(NO2)AsF6 (C2/m) by r2SCAN+rVV10, harmonic => frequency of the lowest-lying optic mode at the Brillouin-zone centre (r²SCAN, imaginary taken as negative) -10 cm^-1, highest q = 0 phonon frequency from the analytic part of the r2SCAN dynamical matrix 2446 cm^-1, minimum r2SCAN phonon frequency at cell-doubling zone-boundary points (negative if imaginary) -19 cm^-1, highest lattice vibrational frequency from the r2SCAN meta-GGA 2465 cm^-1
CaNiRuGe2 (I-4m2) by r2SCAN, harmonic => frequency of the lowest-lying optic mode at the Brillouin-zone centre (r²SCAN, imaginary taken as negative) 145 cm^-1, highest q = 0 phonon frequency from the analytic part of the r2SCAN dynamical matrix 290 cm^-1, minimum r2SCAN phonon frequency at cell-doubling zone-boundary points (negative if imaginary) 74 cm^-1, r²SCAN minimum phonon frequency (negative if imaginary, otherwise set to 0) 0 cm^-1, highest lattice vibrational frequency from the r2SCAN meta-GGA 290 cm^-1, avg. phonon freq. (DFT, r2SCAN) 185 cm^-1
ordered In₁.₅Ga₀.₅O₃ (R-3) by r2SCAN, harmonic => frequency of the lowest-lying optic mode at the Brillouin-zone centre (r²SCAN, imaginary taken as negative) 104 cm^-1, highest q = 0 phonon frequency from the analytic part of the r2SCAN dynamical matrix 674 cm^-1, minimum r2SCAN phonon frequency at cell-doubling zone-boundary points (negative if imaginary) 75 cm^-1, r²SCAN minimum phonon frequency (negative if imaginary, otherwise set to 0) 0 cm^-1, highest lattice vibrational frequency from the r2SCAN meta-GGA 677 cm^-1, avg. phonon freq. (DFT, r2SCAN) 339 cm^-1
zirconium nickel antimonide Zr₅NiSb₃ (P6₃/mcm) by r2SCAN, harmonic => frequency of the lowest-lying optic mode at the Brillouin-zone centre (r²SCAN, imaginary taken as negative) 79 cm^-1, highest q = 0 phonon frequency from the analytic part of the r2SCAN dynamical matrix 269 cm^-1, minimum r2SCAN phonon frequency at cell-doubling zone-boundary points (negative if imaginary) 55 cm^-1, r²SCAN minimum phonon frequency (negative if imaginary, otherwise set to 0) 0 cm^-1, highest lattice vibrational frequency from the r2SCAN meta-GGA 269 cm^-1, avg. phonon freq. (DFT, r2SCAN) 149 cm^-1
rock-salt ScSe (Fm-3m) by r2SCAN+rVV10, harmonic => frequency of the lowest-lying optic mode at the Brillouin-zone centre (r²SCAN, imaginary taken as negative) 244 cm^-1, highest q = 0 phonon frequency from the analytic part of the r2SCAN dynamical matrix 244 cm^-1, minimum r2SCAN phonon frequency at cell-doubling zone-boundary points (negative if imaginary) 55 cm^-1, r²SCAN minimum phonon frequency (negative if imaginary, otherwise set to 0) 0 cm^-1, highest lattice vibrational frequency from the r2SCAN meta-GGA 246 cm^-1, avg. phonon freq. (DFT, r2SCAN) 158 cm^-1
La-Ru-Sn compound La₃RuSn₂ (Pnma) by r2SCAN, harmonic => frequency of the lowest-lying optic mode at the Brillouin-zone centre (r²SCAN, imaginary taken as negative) 18 cm^-1, highest q = 0 phonon frequency from the analytic part of the r2SCAN dynamical matrix 167 cm^-1, minimum r2SCAN phonon frequency at cell-doubling zone-boundary points (negative if imaginary) 15 cm^-1, r²SCAN minimum phonon frequency (negative if imaginary, otherwise set to 0) 0 cm^-1, highest lattice vibrational frequency from the r2SCAN meta-GGA 167 cm^-1, avg. phonon freq. (DFT, r2SCAN) 97 cm^-1
tau-MnAl by r2SCAN, harmonic => frequency of the lowest-lying optic mode at the Brillouin-zone centre (r²SCAN, imaginary taken as negative) 285 cm^-1, highest q = 0 phonon frequency from the analytic part of the r2SCAN dynamical matrix 321 cm^-1, minimum r2SCAN phonon frequency at cell-doubling zone-boundary points (negative if imaginary) 153 cm^-1, r²SCAN minimum phonon frequency (negative if imaginary, otherwise set to 0) 0 cm^-1, highest lattice vibrational frequency from the r2SCAN meta-GGA 361 cm^-1, avg. phonon freq. (DFT, r2SCAN) 241 cm^-1
SrIr2P2 (P3221) by r2SCAN, harmonic => frequency of the lowest-lying optic mode at the Brillouin-zone centre (r²SCAN, imaginary taken as negative) 98 cm^-1, highest q = 0 phonon frequency from the analytic part of the r2SCAN dynamical matrix 492 cm^-1, minimum r2SCAN phonon frequency at cell-doubling zone-boundary points (negative if imaginary) 51 cm^-1, r²SCAN minimum phonon frequency (negative if imaginary, otherwise set to 0) 0 cm^-1, highest lattice vibrational frequency from the r2SCAN meta-GGA 510 cm^-1, avg. phonon freq. (DFT, r2SCAN) 223 cm^-1
Y2Ge3 (P-1) by r2SCAN, harmonic => frequency of the lowest-lying optic mode at the Brillouin-zone centre (r²SCAN, imaginary taken as negative) 67 cm^-1, highest q = 0 phonon frequency from the analytic part of the r2SCAN dynamical matrix 240 cm^-1, minimum r2SCAN phonon frequency at cell-doubling zone-boundary points (negative if imaginary) 33 cm^-1, r²SCAN minimum phonon frequency (negative if imaginary, otherwise set to 0) 0 cm^-1, highest lattice vibrational frequency from the r2SCAN meta-GGA 242 cm^-1, avg. phonon freq. (DFT, r2SCAN) 143 cm^-1
thallium mercury selenide TlHg₃Se₂ (C2/m) by r2SCAN+rVV10, harmonic => frequency of the lowest-lying optic mode at the Brillouin-zone centre (r²SCAN, imaginary taken as negative) 14 cm^-1, highest q = 0 phonon frequency from the analytic part of the r2SCAN dynamical matrix 174 cm^-1, minimum r2SCAN phonon frequency at cell-doubling zone-boundary points (negative if imaginary) -8 cm^-1, r²SCAN minimum phonon frequency (negative if imaginary, otherwise set to 0) -8 cm^-1, highest lattice vibrational frequency from the r2SCAN meta-GGA 176 cm^-1
nickel gallium oxide Ni₂GaO₄ (Fd-3m) by r2SCAN, harmonic => frequency of the lowest-lying optic mode at the Brillouin-zone centre (r²SCAN, imaginary taken as negative) 119 cm^-1, highest q = 0 phonon frequency from the analytic part of the r2SCAN dynamical matrix 689 cm^-1, minimum r2SCAN phonon frequency at cell-doubling zone-boundary points (negative if imaginary) 92 cm^-1, r²SCAN minimum phonon frequency (negative if imaginary, otherwise set to 0) 0 cm^-1, highest lattice vibrational frequency from the r2SCAN meta-GGA 689 cm^-1, avg. phonon freq. (DFT, r2SCAN) 340 cm^-1
scandium indium sulfide Sc₂InS (P6₃/mmc) by r2SCAN, harmonic => frequency of the lowest-lying optic mode at the Brillouin-zone centre (r²SCAN, imaginary taken as negative) 64 cm^-1, highest q = 0 phonon frequency from the analytic part of the r2SCAN dynamical matrix 354 cm^-1, minimum r2SCAN phonon frequency at cell-doubling zone-boundary points (negative if imaginary) 39 cm^-1, r²SCAN minimum phonon frequency (negative if imaginary, otherwise set to 0) 0 cm^-1, highest lattice vibrational frequency from the r2SCAN meta-GGA 370 cm^-1, avg. phonon freq. (DFT, r2SCAN) 198 cm^-1
ordered Zr₀.₂₅Ti₀.₇₅N (Cmmm) by r2SCAN, harmonic => frequency of the lowest-lying optic mode at the Brillouin-zone centre (r²SCAN, imaginary taken as negative) 147 cm^-1, highest q = 0 phonon frequency from the analytic part of the r2SCAN dynamical matrix 617 cm^-1, minimum r2SCAN phonon frequency at cell-doubling zone-boundary points (negative if imaginary) 111 cm^-1, r²SCAN minimum phonon frequency (negative if imaginary, otherwise set to 0) 0 cm^-1, highest lattice vibrational frequency from the r2SCAN meta-GGA 618 cm^-1, avg. phonon freq. (DFT, r2SCAN) 369 cm^-1
lanthanum molybdenum nitride La₂MoN₃ (Immm) by r2SCAN, harmonic => frequency of the lowest-lying optic mode at the Brillouin-zone centre (r²SCAN, imaginary taken as negative) 105 cm^-1, highest q = 0 phonon frequency from the analytic part of the r2SCAN dynamical matrix 590 cm^-1, minimum r2SCAN phonon frequency at cell-doubling zone-boundary points (negative if imaginary) -53 cm^-1, r²SCAN minimum phonon frequency (negative if imaginary, otherwise set to 0) -53 cm^-1, highest lattice vibrational frequency from the r2SCAN meta-GGA 726 cm^-1
thallium niobium oxide Tl₄Nb₄O₁₃ (Pmma) by r2SCAN+rVV10, harmonic => frequency of the lowest-lying optic mode at the Brillouin-zone centre (r²SCAN, imaginary taken as negative) -91 cm^-1, highest q = 0 phonon frequency from the analytic part of the r2SCAN dynamical matrix 862 cm^-1, minimum r2SCAN phonon frequency at cell-doubling zone-boundary points (negative if imaginary) -81 cm^-1, r²SCAN minimum phonon frequency (negative if imaginary, otherwise set to 0) -91 cm^-1, highest lattice vibrational frequency from the r2SCAN meta-GGA 868 cm^-1
Y₃SiN₂ (P6₃/mmc) by r2SCAN, harmonic => frequency of the lowest-lying optic mode at the Brillouin-zone centre (r²SCAN, imaginary taken as negative) 56 cm^-1, highest q = 0 phonon frequency from the analytic part of the r2SCAN dynamical matrix 487 cm^-1, minimum r2SCAN phonon frequency at cell-doubling zone-boundary points (negative if imaginary) -78 cm^-1, r²SCAN minimum phonon frequency (negative if imaginary, otherwise set to 0) -78 cm^-1, highest lattice vibrational frequency from the r2SCAN meta-GGA 496 cm^-1
rhombohedral Al₄C₃ (R-3m) by r2SCAN+rVV10, harmonic => frequency of the lowest-lying optic mode at the Brillouin-zone centre (r²SCAN, imaginary taken as negative) 179 cm^-1, highest q = 0 phonon frequency from the analytic part of the r2SCAN dynamical matrix 885 cm^-1, minimum r2SCAN phonon frequency at cell-doubling zone-boundary points (negative if imaginary) 110 cm^-1, r²SCAN minimum phonon frequency (negative if imaginary, otherwise set to 0) 0 cm^-1, highest lattice vibrational frequency from the r2SCAN meta-GGA 886 cm^-1, avg. phonon freq. (DFT, r2SCAN) 478 cm^-1 [experimental value: highest zone-centre phonon = 864.4 cm⁻¹ (powder, Raman)]
ruthenium germanide Ru₃Ge (P4/mmm) by r2SCAN, harmonic => frequency of the lowest-lying optic mode at the Brillouin-zone centre (r²SCAN, imaginary taken as negative) 142 cm^-1, highest q = 0 phonon frequency from the analytic part of the r2SCAN dynamical matrix 252 cm^-1, minimum r2SCAN phonon frequency at cell-doubling zone-boundary points (negative if imaginary) -32 cm^-1, r²SCAN minimum phonon frequency (negative if imaginary, otherwise set to 0) -32 cm^-1, highest lattice vibrational frequency from the r2SCAN meta-GGA 287 cm^-1
lanthanum iridium oxide LaIrO₄ (P2₁/c) by r2SCAN, harmonic => frequency of the lowest-lying optic mode at the Brillouin-zone centre (r²SCAN, imaginary taken as negative) 51 cm^-1, highest q = 0 phonon frequency from the analytic part of the r2SCAN dynamical matrix 689 cm^-1, minimum r2SCAN phonon frequency at cell-doubling zone-boundary points (negative if imaginary) -23 cm^-1, r²SCAN minimum phonon frequency (negative if imaginary, otherwise set to 0) -23 cm^-1, highest lattice vibrational frequency from the r2SCAN meta-GGA 692 cm^-1
niobium silicide NbSi (Cmcm) by r2SCAN, harmonic => frequency of the lowest-lying optic mode at the Brillouin-zone centre (r²SCAN, imaginary taken as negative) 189 cm^-1, highest q = 0 phonon frequency from the analytic part of the r2SCAN dynamical matrix 462 cm^-1, minimum r2SCAN phonon frequency at cell-doubling zone-boundary points (negative if imaginary) 61 cm^-1, r²SCAN minimum phonon frequency (negative if imaginary, otherwise set to 0) 0 cm^-1, highest lattice vibrational frequency from the r2SCAN meta-GGA 480 cm^-1, avg. phonon freq. (DFT, r2SCAN) 264 cm^-1
thallium zirconium sulfide Tl₂Zr₃S₆ (C2/m) by r2SCAN, harmonic => frequency of the lowest-lying optic mode at the Brillouin-zone centre (r²SCAN, imaginary taken as negative) 31 cm^-1, highest q = 0 phonon frequency from the analytic part of the r2SCAN dynamical matrix 338 cm^-1, minimum r2SCAN phonon frequency at cell-doubling zone-boundary points (negative if imaginary) 20 cm^-1, r²SCAN minimum phonon frequency (negative if imaginary, otherwise set to 0) 0 cm^-1, highest lattice vibrational frequency from the r2SCAN meta-GGA 364 cm^-1, avg. phonon freq. (DFT, r2SCAN) 175 cm^-1
Ruddlesden-Popper SrLa₂Al₂O₇ (I4/mmm) by r2SCAN, harmonic => frequency of the lowest-lying optic mode at the Brillouin-zone centre (r²SCAN, imaginary taken as negative) 96 cm^-1, highest q = 0 phonon frequency from the analytic part of the r2SCAN dynamical matrix 759 cm^-1, minimum r2SCAN phonon frequency at cell-doubling zone-boundary points (negative if imaginary) 62 cm^-1, r²SCAN minimum phonon frequency (negative if imaginary, otherwise set to 0) 0 cm^-1, highest lattice vibrational frequency from the r2SCAN meta-GGA 807 cm^-1, avg. phonon freq. (DFT, r2SCAN) 347 cm^-1
C16 Zr₂Ni by r2SCAN, harmonic => frequency of the lowest-lying optic mode at the Brillouin-zone centre (r²SCAN, imaginary taken as negative) 123 cm^-1, highest q = 0 phonon frequency from the analytic part of the r2SCAN dynamical matrix 207 cm^-1, minimum r2SCAN phonon frequency at cell-doubling zone-boundary points (negative if imaginary) 52 cm^-1, r²SCAN minimum phonon frequency (negative if imaginary, otherwise set to 0) 0 cm^-1, highest lattice vibrational frequency from the r2SCAN meta-GGA 207 cm^-1, avg. phonon freq. (DFT, r2SCAN) 143 cm^-1
iridium nitride IrN₂ (P2₁/c) by r2SCAN, harmonic => frequency of the lowest-lying optic mode at the Brillouin-zone centre (r²SCAN, imaginary taken as negative) 176 cm^-1, highest q = 0 phonon frequency from the analytic part of the r2SCAN dynamical matrix 881 cm^-1, minimum r2SCAN phonon frequency at cell-doubling zone-boundary points (negative if imaginary) 110 cm^-1, r²SCAN minimum phonon frequency (negative if imaginary, otherwise set to 0) 0 cm^-1, highest lattice vibrational frequency from the r2SCAN meta-GGA 904 cm^-1, avg. phonon freq. (DFT, r2SCAN) 529 cm^-1